Simulation summary

Q: What does self-consistent phonons (a learned potential corrected by PBEsol, on DFT's structure as the potential relaxed it when warm) give for F6HgNi (space group R-3m) (temperature: 300)?
A: The lowest static phonon frequency in the supercell at 300 K from SCPH with a PBEsol-corrected machine-learning potential is -34 cm⁻¹, the lowest static phonon frequency among modes that double the unit cell at 300 K from SCPH using a potential corrected to PBEsol is -14 cm⁻¹, the lowest optical phonon frequency at Γ in the static limit at 300 K from SCPH with a PBEsol-corrected interatomic potential is -34 cm⁻¹ and the degree of anharmonicity at 300 K from SCPH with a PBEsol-corrected machine-learning potential is 0.40.

Task: estimate the r²SCAN+rVV10 result for La3Ge3Br2 (space group C2/m).
Answer: cell volume per atom 27 Å³ per atom
Experimentally, it has a volume of 27.17 Å³/atom (diffraction).

Q: What does r²SCAN+D4 give for PoS2 (space group P-3m1)?
A: The enthalpy of formation is -0.1 eV per atom.

Task: estimate the r2SCAN meta-GGA result for KNO2 (space group Imm2).
Answer: static εr 4
Experimentally, KNO2 (phase not stated) has a static permittivity of 25 (305 K).